DFT results

Q: What does PBE+D3(BJ) give for cubic spinel zinc indate (remark: doubtful: it includes the strain energy of another functional's geometry)?
A: The energy of formation is -1.53 eV per atom.

Task: estimate the r²SCAN result for neutral O in an interstitial position in anti-rutile dititanium nitride (24-atom cell, N-rich).
Answer: defect formation energy -4.39 eV

Task: estimate the MACE-MPA-0 (machine-learned potential) result for AgLi<sub>2</sub>Sb (No. 216).
Answer: volume 18.1 Å³ per atom
Experiment gives it a volume of 17.83 Å³/atom (diffraction).

Task: estimate the PBE+D3(BJ) result for a sheet of Ge2WCrTe6 (R3) (2 layers).
Answer: work function 4.70 eV

Task: estimate the r²SCAN+D4 result for rhombohedral silver bismuth diselenide.
Answer: volume 24.5 Å³ per atom
In experiments on it, the volume is 24.77 Å³/atom (diffraction).

Task: estimate the r²SCAN+D3(BJ) result for a Mo atom occupying a Nb lattice site in C<sub>3</sub>HfNbTa (No. 107) (1 in 5).
Answer: substitution energy 1.57 eV

Q: What does revPBE give for the (100) face of monoclinic AlGaO<sub>3</sub> (10.4 Å film) (remark: doubtful: it includes the strain energy of another functional's geometry)?
A: The surface energy is 0.64 J/m².

Q: What does r²SCAN give for the (10-10) face of CsI<sub>2</sub>In (No. 164) (13.4 Å film)?
A: The electron affinity is 2.50 eV.

Q: What does GGA-PBEsol give for AlN<sub>4</sub>Ti<sub>3</sub> (No. 215)?
A: The energy of formation is -1.42 eV per atom.

Task: estimate the GGA-PBEsol result for the (100) surface of HfO2 (P42/nmc) (5.3 Å film).
Answer: mean distance to the nearest neighbour 2.089 Å, distance between the film's outermost nuclei 3.659 Å and shortest distance between two atoms 2.043 Å

Q: What does r²SCAN give for a Ti atom occupying a Nb lattice site in niobium iron antimonide (NbFeSb) (No. 216) (1 in 8)?
A: The net spin moment of the cell is 1.001 μB and the largest spin moment on one atom is 0.316 μB.

Q: What does HSE06@PBE give for a sheet of ZrPCl (P3m1) (3 layers)?
A: The theoretical smallest direct gap is 1.422 eV.

Task: estimate the PET-MAD-S 1.6 (machine-learned potential) result for Ge<sub>2</sub>IrPt<sub>3</sub>Si<sub>2</sub> (No. 6).
Answer: shear modulus (Hill average) 65.03 GPa and Young's modulus (Hill average) 169.9 GPa

Q: What does rVV10 give for PtSe<sub>4</sub>Sn (No. 164)?
A: The lattice constant a is 3.883 Å and the lattice constant c is 11.12 Å.

Q: What does GGA-PBEsol give for the (110) face of sphalerite-type cadmium(II) selenide (12.9 Å film)?
A: The electron affinity is 4.56 eV.
When CdSe (wurtzite, P63mc) is measured, the electron affinity is 4.95 eV (300 K).

Task: estimate the r²SCAN result for the (11-20) surface of InAlN2 (R3m) (8.3 Å film).
Answer: mean distance to the nearest neighbour 1.912 Å, distance between the film's outermost nuclei 7.008 Å and shortest distance between two atoms 1.803 Å